YMg5Au2 (Immm, #71)
functional: r2SCAN
average volume per atom: 21.7 Å^3/atom

Ag2BiV3S6 (P-62m)
functional: r2SCAN
average volume per atom: 18.2 Å^3/atom

Cs2RbNdF6 (P21/c, #14)
functional: r2SCAN
average volume per atom: 23.5 Å^3/atom

K2SrCdF6 (P21/c, #14)
functional: r2SCAN
average volume per atom: 17.5 Å^3/atom

CaIrZn (Imma)
functional: r2SCAN
average volume per atom: 17.8 Å^3/atom

MgRuGa5 (P4/mmm)
functional: r2SCAN
average volume per atom: 16.8 Å^3/atom

WMo2Fe (Cmm2, #35)
functional: r2SCAN
average volume per atom: 14.8 Å^3/atom

LiPbSmCl6 (P-31c, #163)
functional: r2SCAN+rVV10
average volume per atom: 27.0 Å^3/atom

Sr2Ni5Zn12 (R-3m, #166)
functional: r2SCAN
average volume per atom: 15.2 Å^3/atom

Mn3PaSe6 (R3, #146)
functional: r2SCAN
average volume per atom: 24.0 Å^3/atom

K2CoCl4F2 (C2/m)
functional: r2SCAN+U
average volume per atom: 22.4 Å^3/atom

Ca4HfNb3N8 (R-3m, #166)
functional: r2SCAN
average volume per atom: 12.3 Å^3/atom

CsBe2UF8 (R32, #155)
functional: r2SCAN+U
average volume per atom: 16.7 Å^3/atom

NdPt2B (P6222, #180)
functional: r2SCAN
average volume per atom: 17.2 Å^3/atom
experiment: volume 16.73 Å³/atom (diffraction)

Ca2ScAg2 (P4/mbm, #127)
functional: r2SCAN
average volume per atom: 26.1 Å^3/atom

CePuAs2 (P4/mmm, #123)
functional: r2SCAN+rVV10
average volume per atom: 26.9 Å^3/atom

Fe6Ge2Si (P-62m)
functional: r2SCAN
average volume per atom: 12.2 Å^3/atom

HfNiIrSn (F-43m, #216)
functional: r2SCAN
average volume per atom: 16.3 Å^3/atom

UNpCl6 (R-3, #148)
functional: r2SCAN+U
average volume per atom: 31.7 Å^3/atom

Rb3Cd2F7 (I4/mmm, #139)
functional: r2SCAN
average volume per atom: 18.4 Å^3/atom

Na3Dy3SnSe8 (R-3m, #166)
functional: r2SCAN+rVV10
average volume per atom: 26.3 Å^3/atom

C32H26O6 (P-1, #2)
functional: r2SCAN+rVV10
average volume per atom: 8.9 Å^3/atom

AgCrSnSe3 (Cmcm, #63)
functional: r2SCAN
average volume per atom: 23.6 Å^3/atom

Ca2Ge(PO4)2·2H2O (P-1, #2)
functional: r2SCAN
average volume per atom: 10.6 Å^3/atom

Ba2Ag3BiSb4 (P-4m2, #115)
functional: r2SCAN+rVV10
average volume per atom: 29.4 Å^3/atom

Zr5Co4Ni (P4/mmm, #123)
functional: r2SCAN
average volume per atom: 16.5 Å^3/atom

Pd4Sb (P-1, #2)
functional: r2SCAN
average volume per atom: 16.1 Å^3/atom

K2Cu2MnTe4 (C2/m, #12)
functional: r2SCAN+rVV10
average volume per atom: 27.1 Å^3/atom

FeP4O12 (Pnma, #62)
functional: r2SCAN+U
average volume per atom: 12.7 Å^3/atom

Ti3VMo (C2/m, #12)
functional: r2SCAN
average volume per atom: 16.1 Å^3/atom

Fr2N2Br (C2/m, #12)
functional: r2SCAN+rVV10
average volume per atom: 30.7 Å^3/atom

Rb2VBr2Cl4 (I4/mmm)
functional: r2SCAN+U+rVV10
average volume per atom: 27.8 Å^3/atom